[DFT (r2SCAN)] orthorhombic Ni₁₆CuSn₃GePTeSe [Imm2, orthorhombic]: density = 8.71 g/cm³, energy above competing phases = 42 meV/atom, cohesive energy = 4.38 eV/atom, states at Fermi level = 0.48 per eV per atom
[r2SCAN+rVV10] tetragonal RbNaSr₂Ru₆As₆ [P4mm, tetragonal]: density = 6.67 g/cm³, energy above competing phases = 14 meV/atom, cohesive energy = 4.66 eV/atom, states at Fermi level = 0.34 per eV per atom
[r2SCAN+rVV10] orthorhombic Cu₂SiSe₃ [Cmc2₁, orthorhombic]: density = 5.32 g/cm³, cohesive energy = 3.87 eV/atom; vs lab value: Cu2SiSe3 (β, monoclinic, Cc): density = 5.15 g/cm³
[r2SCAN+rVV10] trigonal La₄Ir₉B₂ [P3̄m1, trigonal]: density = 15.12 g/cm³, energy above competing phases = 7 meV/atom, cohesive energy = 7.28 eV/atom, states at Fermi level = 0.34 per eV per atom
[DFT-PBEsol] normal spinel Mg₂TiO₄: density = 3.62 g/cm³, energy above competing phases = 7 meV/atom; vs lab value: density = 3.53 g/cm³ (spinel, X-ray density)
[r2SCAN+rVV10] monoclinic Rb₂ZrSb₂Te₆ [C2/m, monoclinic]: density = 5.03 g/cm³, energy above competing phases = -7 meV/atom, cohesive energy = 3.30 eV/atom
[DFT (r2SCAN)] triclinic ordered Sn₀.₁Ge₀.₉ [P1̄, triclinic]: density = 5.35 g/cm³, energy above competing phases = 14 meV/atom, cohesive energy = 3.79 eV/atom
[r2SCAN+rVV10] Y8Bi5Sn3Te24 [Cm]: density = 6.27 g/cm³, energy above competing phases = 60 meV/atom, cohesive energy = 3.86 eV/atom, states at Fermi level = 0.26 per eV per atom
[DFT (r2SCAN)] monoclinic Na₂Y₂B₂TeO₁₀ [P2₁/c, monoclinic]: density = 4.32 g/cm³, cohesive energy = 5.79 eV/atom; vs lab value: density = 4.339 g/cm³ (calculated from X-ray cell, X-ray diffraction)
[DFT-PBEsol] rhombohedral Rh₅Ge₄ [R3, rhombohedral]: density = 10.13 g/cm³, energy above competing phases = 131 meV/atom, states at Fermi level = 0.56 per eV per atom
[r2SCAN+rVV10] trigonal ordered K₁.₅Li₂.₅Bi [P3̄m1, trigonal]: density = 2.77 g/cm³, cohesive energy = 2.05 eV/atom, states at Fermi level = 0.198 per eV per atom
[DFT (r2SCAN)] hexagonal Ca₃Au₂C₁₆ [P6/mmm, hexagonal]: density = 4.45 g/cm³, energy above competing phases = 47 meV/atom, cohesive energy = 6.57 eV/atom, states at Fermi level = 0.27 per eV per atom
[DFT (r2SCAN)] monoclinic Cu₂Au₃Al₁₂Si [C2/m, monoclinic]: density = 5.73 g/cm³, energy above competing phases = 16 meV/atom, cohesive energy = 3.95 eV/atom, states at Fermi level = 0.22 per eV per atom
[DFT (r2SCAN)] orthorhombic Zr₃Si₃TeSe₂ [Cmm2, orthorhombic]: density = 5.73 g/cm³, energy above competing phases = 9 meV/atom, cohesive energy = 5.36 eV/atom, states at Fermi level = 0.16 per eV per atom
[r2SCAN+D4] trigonal W₇Sb₄Se₁₄ [P3̄, trigonal]: density = 7.83 g/cm³, energy above competing phases = 34 meV/atom
[DFT (r2SCAN)] KZr3O2N2 [R3m]: density = 5.82 g/cm³, cohesive energy = 6.36 eV/atom, states at Fermi level = 0.534 per eV per atom
[r2SCAN+rVV10] triclinic Rb₂LiCuMg₂Te₃Se [P1, triclinic]: density = 4.29 g/cm³, energy above competing phases = 25 meV/atom, cohesive energy = 3.23 eV/atom
[DFT (r2SCAN)] tetragonal Sc₃HfCu₈ [P4/mmm, tetragonal]: density = 7.67 g/cm³, energy above competing phases = 3 meV/atom, cohesive energy = 4.36 eV/atom, states at Fermi level = 0.34 per eV per atom
[PBE0] Ca24Mg7PdO32 [C2/m]: density = 3.55 g/cm³, energy above competing phases = 96 meV/atom
[DFT-PBEsol] orthorhombic Hf₃Zr₂TaC₄N₂ [Pmma, orthorhombic]: density = 11.39 g/cm³, energy above competing phases = 12 meV/atom, states at Fermi level = 0.25 per eV per atom
[DFT-PBEsol] rhombohedral KY₄Th₃As₆Te₂ [R3̄m, rhombohedral]: density = 6.90 g/cm³, energy above competing phases = 20 meV/atom, states at Fermi level = 0.35 per eV per atom
[DFT (r2SCAN)] PdSn2 [Fm-3m]: density = 8.39 g/cm³, energy above competing phases = -2 meV/atom, cohesive energy = 3.88 eV/atom, states at Fermi level = 0.35 per eV per atom
[DFT (r2SCAN)] trigonal NaCuZnTe₂ [P3m1, trigonal]: density = 5.26 g/cm³, cohesive energy = 2.75 eV/atom
[r2SCAN+rVV10] orthorhombic Tl₁₁Sr₁₂AuBr₂₄Cl₁₂ [Imm2, orthorhombic]: density = 4.87 g/cm³, cohesive energy = 3.65 eV/atom
[DFT (r2SCAN)] wurtzite-stannite Cu2ZnGeS4 [Pmn21]: density = 4.41 g/cm³, energy above competing phases = 6 meV/atom, cohesive energy = 3.68 eV/atom; vs lab value: density = 4.34 g/cm³ (orthorhombic)
[DFT (r2SCAN)] monoclinic AgAu₂Sc₂InO₆ [C2/m, monoclinic]: density = 7.85 g/cm³, cohesive energy = 5.13 eV/atom
[DFT-PBEsol] NaRhIrP [Cmcm]: density = 8.73 g/cm³, energy above competing phases = 200 meV/atom, states at Fermi level = 0.59 per eV per atom
[DFT (r2SCAN)] tetragonal Si₄₀C₃₉ [I4̄, tetragonal]: density = 3.21 g/cm³, energy above competing phases = 54 meV/atom, cohesive energy = 6.36 eV/atom
[DFT (r2SCAN)] rhombohedral Y₂O₃ [R3̄c, rhombohedral]: density = 5.15 g/cm³, energy above competing phases = 50 meV/atom, cohesive energy = 7.17 eV/atom; vs lab value: Y2O3 (Ia-3): cohesive energy = 7.21 eV per atom (with the zero-point motion left in, extrapolated to 0 K, from enthalpies of formation and atomisation); Y2O3 (cubic, Ia-3): density = 5 g/cm³ (theoretical density, X-ray and pycnometer)
[DFT (r2SCAN)] trigonal Ta₄Pt₄C₃ [P3̄m1, trigonal], spin-unpolarized: density = 17.03 g/cm³, cohesive energy = 7.47 eV/atom, states at Fermi level = 0.714 per eV per atom
[DFT (r2SCAN)] tetragonal LaReIrSi₂ [I4̄m2, tetragonal]: density = 10.50 g/cm³, cohesive energy = 6.40 eV/atom, states at Fermi level = 0.55 per eV per atom
[DFT (r2SCAN)] cubic TiMo₂Al [Fm3̄m, cubic]: density = 7.19 g/cm³, energy above competing phases = 336 meV/atom, cohesive energy = 4.86 eV/atom, states at Fermi level = 1.43 per eV per atom